Simulation summary

ZrSn2S4Se2 (Cm), -0.75% biaxial strain in the (010) plane | HSE06+D3(BJ) | calculated direct band gap 1.565 eV | strain energy per atom 0.712 meV per atom | average in-plane stress (tensile positive) -0.681 GPa
Al2As3B (I-4m2) | B3LYP | calculated direct band gap 2.240 eV
AuLaSe2 (C2/m), -3% biaxial strain in the (001) plane | r²SCAN+D3(BJ) | calculated direct band gap 1.252 eV
Be2Cd3S4Te (R3m) | r²SCAN | calculated direct band gap 1.453 eV
LiNbO2 (P63/mmc), +1.6% biaxial strain in the (11-20) plane | GLLB-SC | calculated direct band gap 2.175 eV
B2InN4Sc (I-42m) | HSE | calculated direct band gap 3.513 eV
As4CdIn2Si (I-42m) | HSE | calculated direct band gap 0.931 eV
CaO8TeZr2 (Cmmm), +1.5% biaxial strain in the (001) plane | HSE | calculated direct band gap 4.255 eV | strain energy per atom 5.735 meV per atom | average in-plane stress (tensile positive) 4.724 GPa
HfS8Sn2Zr (C2/m) | GGA-PBEsol | calculated direct band gap 0.316 eV
Hg4ZnS5 (I-4m2), +1% uniaxial strain along [100], other dimensions held | vdW-DF-cx (remark: doubtful: the gap is so narrow that the bands may be crossed or inverted) | calculated direct band gap 0.032 eV
BiKO6Sc2 (R3), at 8 GPa | vdW-DF-cx | calculated direct band gap 0.855 eV
AsAuBa2 (R-3m) | DD-r²SCANH | calculated direct band gap 1.132 eV
sodium disulfide (P-1) | r²SCANh | calculated direct band gap 2.834 eV
F4InLu (C2/c) | HSE03+SOC | calculated direct band gap 3.643 eV
Cd2MgS3 (P-3m1) | HLE17 | calculated direct band gap 2.311 eV
AgAl2AsTe2 (I-4m2) | HSE | calculated direct band gap 1.668 eV
SSeSn4Te2 (R3m), on the lattice of Pb4SSeTe2 | HSE03 | calculated direct band gap 0.473 eV
SSe3Sr4 (P4/mmm) | GW (G₀W₀@HSE06) | calculated direct band gap 4.089 eV
AgGa3As2Se2 (P-4m2), +1.2% biaxial strain in the (110) plane | HSE | calculated direct band gap 0.824 eV | strain energy per atom 1.864 meV per atom | average in-plane stress (tensile positive) 1.019 GPa
AlAs3Ga2InSb (Cm), -1% biaxial strain in the (100) plane | evGW0@r²SCAN | calculated direct band gap 1.198 eV
In4AlPAs4 (R3m), -1% uniaxial strain along [11-20] | PBEsol0 | calculated direct band gap 1.554 eV | strain energy per atom 0.756 meV per atom | stress along the uniaxial loading direction (positive for tension) -0.941 GPa
MgInGaTe4 (I-4) | HSE | calculated direct band gap 2.115 eV | harmonic mean of the directional hole effective masses 0.306 mₑ
HgRb2Se (Fm-3m), on the lattice of Cs2HgSe | evGW0@r²SCAN | calculated direct band gap 2.964 eV
BGaIn2P4 (Pm) | SCAN0 | calculated direct band gap 1.942 eV
BBr2O3RbZn2 (R32) | HSE | calculated direct band gap 5.391 eV [experiment: optical gap 5.79 eV (UV absorption edge)]
MgSnO3 (P21/m), +1.5% biaxial strain in the (001) plane | optB88-vdW | calculated direct band gap 1.620 eV
anatase titanium dioxide (I41/amd), +1.5% shear strain between [100] and [001] | GGA-PBEsol | calculated direct band gap 2.443 eV [experiment: unstrained TiO2 (anatase, I41/amd): smallest direct gap 3.98 eV (experiment quoted from earlier work)]
CuBiW2O8 (P1), +1% biaxial strain in the (001) plane | OFR2 | calculated direct band gap 1.335 eV [experiment: unstrained CuBiW2O8 (P1): smallest direct gap 1.95 eV (powder, optical absorption)]
arsenopyrite-type AsRuS | GGA-PBEsol | calculated direct band gap 1.314 eV
CdF6He2Ti (Fm-3m) | HLE16 | calculated direct band gap 4.509 eV
InGa2BSb3P (Cm) | CAM-B3LYP | calculated direct band gap 2.045 eV
Pb2S3Se2Zn3 (R3m) | r²SCAN+rVV10+SOC | calculated direct band gap 1.140 eV